At the DFT (r2SCAN) level, Cs2RbAgF6 (cesium rubidium silver fluoride) in Fm-3m shows a DOS near EF (about ±0.2 eV) of 1.001 states/eV per atom.

At the MACE-MPA-0 (machine-learned potential) level, a 2D form of FeCoTe2 (iron cobalt telluride) (+0.75% in-plane biaxial strain) shows a strain energy per atom of 0.555 meV per atom and an average in-plane stress (tensile positive) of 0.339 N/m.

At the GFN1-xTB (tight binding) level, W3MoTeSe7 in Pm (under biaxial strain of -3% in the (001) plane) (remark: doubtful: it relaxed to a cell whose proportions differ from the given one's by over 8%) shows a volume of 18.8 A^3/atom.

At the DFT (r2SCAN) level, zinc-blende gallium nitride shows a volume of 11.4 A^3/atom. In experiments on GaN (P63mc), the volume is 11.52 Å³/atom (diffraction).

At the PET-MAD-S 1.6+D3(BJ) (machine-learned potential) level, InGa3S4 (indium gallium sulfide) in P3m1 shows a K0 of 38 GPa.

According to rev-vdW-DF2, B2NSb in P-6m2 has a formation energy from the elements of 1.59 eV/atom.

At the PET-OMAD-S (machine-learned potential) level, SnPb3Se2Te2 in C2/m shows a formation energy from the elements of -0.42 eV/atom.

According to DFT-PBEsol, VCuI2F in C2/m (at 3 GPa) (remark: doubtful: differences from other cells or methods may come from unequal k-meshes, smearings or other settings) has a largest local magnetic moment (spin contribution) of 1.839 μB.

At the PET-OMat-S (machine-learned potential) level, MgZnO2 (magnesium zinc oxide) in Pm (under biaxial strain of -1% in the (010) plane) shows a strain energy per atom of 1.349 meV per atom and an average of the two in-plane principal stresses (tension taken as positive) of -1.692 GPa.

According to AM05, intermetallic Fe5Rh4Ir in P4/m has a DOS near EF (about ±0.2 eV) of 1.029 states/eV per atom, a near-EF spin polarization of -73.15 % and a largest local magnetic moment (spin contribution) of 3.196 μB.

At the DFT (LDA) level, BP in P-6m2 shows a volume of 15.5 A^3/atom. When BP (F-43m) is measured, the volume is 11.77 Å³/atom (diffraction).

At the DFT (r2SCAN) level, a 2D form of CrSBr (chromium sulfide bromide) (in-plane uniaxial ε = +2.4%, ⊥ shortest lattice translation) shows a net magnetization of 1.00 Bohr magnetons per atom.

According to DFT-PBE, NiCuAl2 in Imm2 has a calculated bandgap of 0.00 eV.

At the DFT-PBE level, ScGe2SbS5 in P3m1 shows a harmonic average of the effective mass of holes over crystal directions of 1.248 m_e.

At the PBE+D3(BJ) level, AsSbSeTe2 in R3m shows a volume of 27.5 A^3/atom.

At the hybrid DFT (HSE06) level, zircon-type LuPO4 in I41/amd shows a calculated lowest direct bandgap of 7.991 eV. In the lab, it shows a band gap of 8.27 eV (approximate value).